DFT results

Co4Al2InGe (space group Pmmm) by rVV10 (remark: doubtful: it includes the strain energy of another functional's geometry) → ΔE_f -0.19 eV per atom
cubic SnPo (space group F-43m) by RPA@r²SCAN → ΔE_f 0.22 eV per atom
trigonal Mn2SiMoC4 (space group P3m1) by HSE06 → ΔE_f 0.49 eV per atom
trigonal ZrSi4C5 (space group P3m1) by RPA@r²SCAN → ΔE_f -0.16 eV per atom
rhombohedral Ti2MnB6 (space group R-3m) by r²SCAN → ΔE_f -0.78 eV per atom
tetragonal HfZrCB (space group P4/mmm) by HSE06 (remark: doubtful: it includes the strain energy of another functional's geometry) → ΔE_f -0.70 eV per atom
tetragonal Sr2CuO4 (space group I4/mmm) by optB86b-vdW → ΔE_f -2.06 eV per atom
tetragonal TiMoNiAu (space group P4mm) by r²SCAN-L → ΔE_f -0.11 eV per atom
monoclinic KHfO3 (space group C2/m) by vdW-DF-cx → ΔE_f -2.80 eV per atom
hexagonal SnZnS2 (space group P63mc) by SCAN+rVV10 → ΔE_f -0.62 eV per atom
TaNb2N3 (space group P63mc) by HSE06 (remark: doubtful: it includes the strain energy of another functional's geometry) → ΔE_f -0.80 eV per atom
Zn2MnI6 (space group P-31m) by LDA (remark: doubtful: it includes the strain energy of another functional's geometry) → ΔE_f -0.68 eV per atom
CoNi2Pt3Cu6 (space group C2/m) by HSE06 (remark: doubtful) → ΔE_f -0.12 eV per atom
rhombohedral FeRu2Al (space group R-3m) by r²SCAN → ΔE_f -0.39 eV per atom
Ti2MoAl5 (space group Pmm2) by rev-vdW-DF2 → ΔE_f -0.33 eV per atom
cubic V3P (space group Pm-3n) by GGA-PBEsol → ΔE_f -0.74 eV per atom
hexagonal tungsten sesquioxide (space group P63/mmc) by vdW-DF-cx → ΔE_f -1.24 eV per atom
orthorhombic AgTlTe (space group Pnma) by WC (remark: doubtful: it includes the strain energy of another functional's geometry) → ΔE_f -0.12 eV per atom; vs observed: formation enthalpy -64 kJ/mol (at 298 K, by electromotive force measurements)
rhombohedral BaAgZn2 (space group R3m) by PET-OMAD-S (machine-learned potential) → ΔE_f -0.17 eV per atom
Sr2Bi2S5 (space group C2/m) by AM05 → ΔE_f -1.12 eV per atom
cubic MgScIrPt (space group F-43m) by LDA → ΔE_f -0.89 eV per atom
ZrVW (space group P4/nmm) by HSE06 → ΔE_f 0.13 eV per atom
rhombohedral Sn3PO4F3 (space group R3) by r²SCAN+rVV10 → ΔE_f -2.21 eV per atom
NaIn2GaI4 (space group P2/m) by rev-vdW-DF2 (remark: doubtful: it includes the strain energy of another functional's geometry) → ΔE_f -0.88 eV per atom
cubic Si3As4 (space group Fd-3m) by LDA → ΔE_f 0.14 eV per atom
monoclinic GdSiO (space group C2/m) by HSE06 → ΔE_f -2.19 eV per atom
tetragonal NaIF (space group I4/mmm) by LDA (remark: doubtful: it includes the strain energy of another functional's geometry) → ΔE_f -1.83 eV per atom
In6N2P3As (space group P3m1) by PET-MAD-S 1.6 (machine-learned potential) → ΔE_f -0.13 eV per atom
monoclinic Cd3In3P3SeS2 (space group Cm) by GGA-PBEsol → ΔE_f -0.40 eV per atom
monoclinic MgSnHg2S4 (space group Cm) by SevenNet-l3i5 (machine-learned potential) → ΔE_f -0.44 eV per atom
monoclinic In4I2BrCl (space group Cm) by LDA (remark: doubtful: it includes the strain energy of another functional's geometry) → ΔE_f -0.67 eV per atom
TiNb (space group Imma) by PET-OMat-S (machine-learned potential) → ΔE_f 0.04 eV per atom